Simulation summary

## hexagonal Sc$_3$In in P6$_3$/mmc
HSE06 results
volume per atom: 23.4 A^3/atom
lab value: volume 23.13 Å³/atom (diffraction)

## orthorhombic CaLaRu$_4$P$_4$ in Cmmm
PBEsol results
remark: doubtful: it relaxed to a cell whose proportions differ from the given one's by over 8%
volume per atom: 16.2 A^3/atom

## NiAs-type SnCu
TM results
volume per atom: 18.1 A^3/atom
lab value: volume 19.33 Å³/atom (diffraction)

## cubic ScAuCo$_4$ in F$\bar{4}$3m
r2SCAN+rVV10 results
volume per atom: 13.2 A^3/atom